| Compound | Symmetry | Case | Theory | Remark | Result | experiment |
|---|---|---|---|---|---|---|
| titanium vanadium oxide (TiVO4) | I-4m2, No. 119 | (1 0 0) facet, d_slab = 7.5 Å | MACE-MPA-0 (machine-learned potential) | - | surface energy 0.55 J/m² | - |
| ordered MgSn0.5Si0.5N2 | I-4, No. 82 | germanium substituting for silicon, site fraction 1/4 | LDA | - | a-axis length 4.683 Å; cell parameter along the c axis 8.818 Å; mean distance between the dopant and its 4 nearest neighbours 1.856 Å; relative variation of the volume per atom 1.251 % | - |
| ordered LiTa0.5Nb0.5O3 | R3, No. 146 | - | r2SCAN | doubtful: it includes the strain energy of another functional's geometry | E_form -2.87 eV atom⁻¹ | - |
| (0 0 1) monoclinic hafnium oxide surface | P21/c, No. 14 | d_slab = 7.9 Å | PBE | - | surface energy 1.23 J/m² | - |
| (0 1 0) lanthanum tantalate surface | Cmc21, No. 36 | d_slab = 22.5 Å | PBE | - | IP 6.09 eV | - |
| ZrTiSi4 | Amm2 | (010) surface, 3.6 Å film | PBEsol | - | work function 4.40 eV | - |
| ordered W0.25Mo0.75 | Cmmm, No. 65 | - | EAM (force field) | - | V/N 15.7 Å³ per atom | - |
| ordered Ba0.5Sr0.5TiO3 | Amm2, No. 38 | fluorine substituting for oxygen (site 2 of 4), 8.33% F doping | HSE03 | - | calculated widest DOS gap near the Fermi level EF 2.950 eV; calculated E_LUMO − E_HOMO 0.000 eV | Ba0.5Sr0.5TiO3 (alloy, Pm-3m): optical gap 3.96 eV (film) |
| PtS2 | P-3m1 | sheet, 4 layers | PBE+D3(BJ) | - | cleavage energy 0.62 J/m² | - |
| ordered In0.2Ga0.8As | Cm, No. 8 | antimony substituting for arsenic (site 2 of 5), site fraction 1/15 | vdW-DF-cx | doubtful: it includes the strain energy of another functional's geometry | substitutional energy 0.70 eV | - |
| La-Li-Ag compound La2LiAg3 | R-3m, No. 166 | - | TPSS | doubtful: it includes the strain energy of another functional's geometry | E_form -0.12 eV atom⁻¹ | - |
| zinc-blende GaP | F-43m | (110) surface, 7.8 Å film | PET-OMAD-S (machine-learned potential) | - | surface energy 0.88 J/m² | surface energy 1.9 J/m² (zinc-blende, (110) face) |
| CsNaAu2 | P4/mmm | (110) surface, 8.3 Å film | SevenNet-l3i5 (machine-learned potential) | - | surface energy 0.15 J/m² | - |
| (1 1 0) aluminum arsenide surface | - | d_slab = 14.1 Å | RPBE | - | calculated band-gap energy 0.86 eV | bulk AlAs (zincblende, F-43m): band gap 2.23 eV (0 K) |
| L11 PtPd | R-3m | - | LDA | doubtful: it includes the strain energy of another functional's geometry | E_form 0.01 eV atom⁻¹ | - |
| MgSn2O3 | P21/m | (010) surface, 4.0 Å film | HSE06@PBE | - | calculated direct gap Eg,dir 3.442 eV | - |
| (0 0 1) titanium ditelluride surface | Fd-3m, No. 227 | d_slab = 10.8 Å | PBEsol | - | work function 5.02 eV | TiTe2 (1T-CdI2 type, P-3m1): work function 5.5 eV ((001) face, very-low-energy electron diffraction) |
| (1 0 0) scandium tantalate surface | I-4m2, No. 119 | d_slab = 5.9 Å | PBEsol | - | surface energy 1.04 J/m² | - |
| (0 1 0) ordered TaW0.5Mo0.5N2 surface | Cm, No. 8 | d_slab = 7.6 Å | PBEsol | - | surface energy 1.44 J/m² | - |
| ordered In0.5Ga0.5AlSe3 | R3, No. 146 | neutral indium on the aluminum site (site 2 of 2), 40-site supercell | PBE | doubtful | density of states within about 0.4 eV of the Fermi energy 0.024 states/eV per atom | - |
| Zr3Al | Pm-3m | (111) surface, 5.1 Å film | PBE | - | density of states within about 0.2 eV of the Fermi energy 2.001 states/eV per atom | - |
| ordered Mg0.5Cd0.25Zn0.25O | Pm, No. 6 | - | PBEsol | - | low-frequency dielectric constant 7.9 | - |
| Mg3H4O5 | P-3m1 | Li substituting for Mg (site 1 of 2), 1 in 12 | r2SCAN+D3(BJ) | doubtful: the result may have an error that comes from the set-up or the analysis | mean distance between the dopant and its 6 nearest neighbours 2.131 Å | - |
| Sr-Ga compound SrGa4 | I4/mmm, No. 139 | (1 0 0) facet, d_slab = 6.6 Å | PBE+D3(BJ) | doubtful: it includes the strain energy of another functional's geometry | surface energy 0.92 J/m² | - |